Crystal	Space group	Case	Method	Volume [Å³ per atom]	experiment
trigonal B2Al4P3As3	P3m1, No. 156	-	LDA	18.2	-
trigonal GaGeSb	P-3m1, No. 164	-	optPBE-vdW	28.5	-
tetragonal Cs2PoBrCl5	I4mm, No. 107	under biaxial strain of +2% in the (100) plane	r²SCAN	35.5	-
RhRu3	P63/mmc	-	PBEsol	13.3	-
cubic Y4O	Pm-3m, No. 221	-	LDA	22.3	-
monoclinic HgAu2SiS3Te	Cm, No. 8	under biaxial strain of +1.5% in the (001) plane	HSE06	26.8	-
tetragonal Mg2SeTe	I-42d, No. 122	under biaxial strain of +2.4% in the (001) plane	MACE-MPA-0 (machine-learned potential)	30.8	-
In3Ga3S3TeSe2	P31m	-	HSE06+D3(BJ)	25.3	-
Pb2Sb2O7	Imma	-	r²SCAN	14.0	Pb2Sb2O7 (Fd-3m): volume = 12.78 Å³/atom (diffraction)
tetragonal Ga3NAs2	I-4m2, No. 119	under biaxial strain of +0.5% in the (001) plane	MS-PBEl	18.9	-
tetragonal WBaSe4	I41/amd, No. 141	under biaxial strain of -1% in the (001) plane	PET-OMat-S+D3(BJ) (machine-learned potential)	34.8	-
orthorhombic MgGeAsP	I212121, No. 24	-	MACE-MPA-0 (machine-learned potential)	23.8	-
tetragonal Al3CuPd2	P4/mmm, No. 123	-	r²SCAN	13.8	-
RuAl5	P-3m1	-	OFR2	15.3	-
MnFe2ZnN	P4/mmm	+1% biaxial strain in the (110) plane	r2SCAN+rVV10	11.5	-
rhombohedral SnMn2ZnO6	R3, No. 146	-	HSE06	10.9	-